| formula | space group | system | experimental value | theory | remark | result |
|---|---|---|---|---|---|---|
| kesterite MgCu2SnSe4 | - | strained +3% in shear between [110] and [001] | - | DFT (r2SCAN) | - | ⟨d_NN⟩ 2.455 Å; shortest Cu nearest-neighbour distance 2.410 Å; maximum first-shell bond length around copper 2.435 Å |
| V3Zn6Al2Ga | C2/m | -0.75% isotropic strain within the (001) plane | - | PET-OMat-S (machine-learned potential) | without LO-TO splitting | top zone-centre optical mode 336 cm-1 |
| Ti7GaN2 | Fm-3m | - | - | PBEsol+DMFT | - | largest persistent d-electron local moment in the paramagnet 0.519 μ_B; maximum instantaneous local moment of a d shell 1.708 μ_B; QP mass enhancement 1.318 |
| Gd2S3-type Y2O3 | Pnma | - | Y2O3 (Ia-3): highest zone-centre phonon = 592 cm⁻¹ (powder, Raman) | DFT (r2SCAN) | without LO-TO splitting | top zone-centre optical mode 598 cm-1 |
| BaAg2SnO4 | I222 | - | - | OFR2 | - | calculated electronic band gap 0.00 eV |
| CdZn3Te4 | R3m | - | - | DFT (r2SCAN) | - | atomic volume 30.2 Å3/atom |
| LiSr2AgO4 | P4/mmm | under uniaxial strain of +1.5% in the [001] direction | - | rVV10 | without LO-TO splitting | top zone-centre optical mode 547 cm-1 |
| PdSn2 | Fm-3m | under uniaxial strain of -3% in the [001] direction | unstrained PdSn2 (I41/acd): volume = 21.37 Å³/atom (diffraction) | PET-OMAD-S (machine-learned potential) | - | atomic volume 22.1 Å3/atom |
| TiSi4C5 | I-4m2 | - | - | optB88-vdW | - | calculated electronic band gap 1.24 eV |
| Sr2IrGe | R3m | - | - | DFT (PBEsol) | doubtful | ω_p ∥ c 2.237 eV; ρ × λ parallel to the c axis 40.08 10⁻¹⁶ Ω m² |
| InGa2Al3Sb6 | P3m1 | - | - | hybrid DFT (HSE06) | without LO-TO splitting | top zone-centre optical mode 332 cm-1 |
| CsRb2Au3Bi2 | R-3m | - | - | GW (G₀W₀@r2SCAN) | - | calculated lowest direct band-gap energy E_dir 1.687 eV |